First-principles data

We ran r2SCAN+rVV10 on CdAu2O2 (No. 141) and found that its atomic volume is 16.0 Å³ per atom. When Cu3AsS3 (R3c) is calculated with r2SCAN meta-GGA, the atomic volume is 18.1 Å³ per atom. We ran r2SCAN meta-GGA on CaB2C4 (No. 38) and found that its atomic volume is 10.7 Å³ per atom. Experimentally, Ag3Sb (Pmm2) has a volume of 18.93 Å³/atom (diffraction). We ran r2SCAN meta-GGA on Ag3Sb (Pmma) and found that its atomic volume is 19.7 Å³ per atom. When Ca2AlVO6 (R-3) is calculated with r2SCAN+U, the atomic volume is 10.3 Å³ per atom. In the lab, Cs2AgCl3 (Pnma) shows a volume of 34.51 Å³/atom (diffraction). We ran r2SCAN+rVV10 on Cs2AgCl3 (No. 194) and found that its atomic volume is 36.1 Å³ per atom. When ScUO4 (No. 123) is calculated with r2SCAN meta-GGA, the atomic volume is 11.7 Å³ per atom. We ran r2SCAN meta-GGA on K7Ni3O6 (No. 123) and found that its atomic volume is 21.2 Å³ per atom. When Cs2CdF4 (I4/mmm) is calculated with r2SCAN meta-GGA, the atomic volume is 21.1 Å³ per atom. We ran DFT (PBE) on LaPtSi3 (I4mm) and found that its atomic volume is 18.5 Å³ per atom. We ran r2SCAN meta-GGA on K2SrWO5 (No. 5) and found that its atomic volume is 18.0 Å³ per atom. As measured, AgO (C2/c) has a volume of 13.31 Å³/atom (diffraction). We ran DFT (PBE) on silver monoxide (No. 225) and found that its atomic volume is 12.8 Å³ per atom.